Experimentally, K3BeF5 (P4/ncc) has a volume of 15.38 Å³/atom (diffraction). We ran r2SCAN+rVV10 on K3BeF5 in I4/mcm and found that its V/N is 14.6 Å³ per atom. When Hf3Ni3Sb4 in R3m is calculated with r2SCAN+rVV10, the V/N is 21.4 Å³ per atom. When CaNi3ZnIn in P-62m is calculated with DFT-r2SCAN, the V/N is 16.0 Å³ per atom. We ran DFT-PBE on OsBa2O6 in P-3m1 and found that its V/N is 14.7 Å³ per atom. When ZrAsTe in Immm is calculated with DFT-r2SCAN, the V/N is 23.0 Å³ per atom. We ran r2SCAN+U on Mn2CoF6 in P21/c and found that its V/N is 12.5 Å³ per atom. We ran DFT-r2SCAN on Rh3Sc2Ge in P63/mmc and found that its V/N is 16.1 Å³ per atom. Measurements on Ca3AuN (Pm-3m) find a volume of 22.42 Å³/atom (diffraction). We ran DFT-r2SCAN on Ca3AuN in Pm-3m and found that its V/N is 22.2 Å³ per atom. As measured, BiCl3 (Pna21) has a volume of 27.58 Å³/atom (diffraction). When bismuth chloride in Pca21 is calculated with r2SCAN+D4, the V/N is 28.9 Å³ per atom. We ran DFT-PBE on LaBC3 in Pbam and found that its V/N is 11.3 Å³ per atom. When Zn(OH)F (Pnma) is measured, the volume is 9.38 Å³/atom (diffraction). We ran r2SCAN+rVV10 on Zn(OH)F in P63mc and found that its V/N is 10.0 Å³ per atom. Experimentally, Sn3Li7 (P21/m) has a volume of 18.36 Å³/atom (diffraction). When Sn3Li7 in P21/m is calculated with DFT-PBE, the V/N is 18.3 Å³ per atom. We ran DFT-PBE on RhAgO3 in Im-3 and found that its V/N is 11.2 Å³ per atom. When Ta2CTe2 in P-3m1 is calculated with r2SCAN+rVV10, the V/N is 19.7 Å³ per atom. We ran r2SCAN+U on VTiO4 in I41md and found that its V/N is 10.1 Å³ per atom. When Cd2Sr3As4 in C2/m is calculated with DFT-r2SCAN, the V/N is 26.9 Å³ per atom. We ran r2SCAN+U on NiCuF6 in R-3 and found that its V/N is 11.2 Å³ per atom. We ran DFT-r2SCAN on MnCuSe2 in Pna21 and found that its V/N is 22.2 Å³ per atom. We ran r2SCAN+rVV10 on InBi3Te6 in R3m and found that its V/N is 34.0 Å³ per atom. We ran DFT-r2SCAN on Li3P7 in R3c and found that its V/N is 23.5 Å³ per atom. We ran DFT-r2SCAN on potassium hexahydridoaluminate in I4/mmm and found that its V/N is 15.4 Å³ per atom. We ran DFT-r2SCAN on Pb2SrBaO6 in P21/m and found that its V/N is 15.3 Å³ per atom. In the lab, SrCu2(BO3)2 (I-42m) shows a volume of 12.21 Å³/atom (100 K, diffraction). When SCBO in I-42m is calculated with DFT-r2SCAN, the V/N is 12.3 Å³ per atom. We ran DFT-r2SCAN on V2TiO5 in C2/c and found that its V/N is 10.4 Å³ per atom. Measurements on AgMg (Pm-3m) find a volume of 16.85 Å³/atom (diffraction). When B2 AgMg is calculated with DFT-r2SCAN, the V/N is 18.0 Å³ per atom. We ran r2SCAN+rVV10 on ZnBaBr4 in I41/a and found that its V/N is 32.1 Å³ per atom. When SrFeSi in P4/nmm is calculated with DFT-r2SCAN, the V/N is 24.1 Å³ per atom. When Mg2BaF6 in P4/mmm is calculated with DFT-r2SCAN, the V/N is 14.4 Å³ per atom. We ran DFT-PBE on Pt2YB in P6222 and found that its V/N is 16.5 Å³ per atom. We ran DFT-r2SCAN on LuYFe3Co in R-3m and found that its V/N is 15.9 Å³ per atom. We ran r2SCAN+rVV10 on AlTlSBr2 in P21 and found that its V/N is 29.4 Å³ per atom. When MnLi2As in F-43m is calculated with DFT-PBE, the V/N is 14.2 Å³ per atom.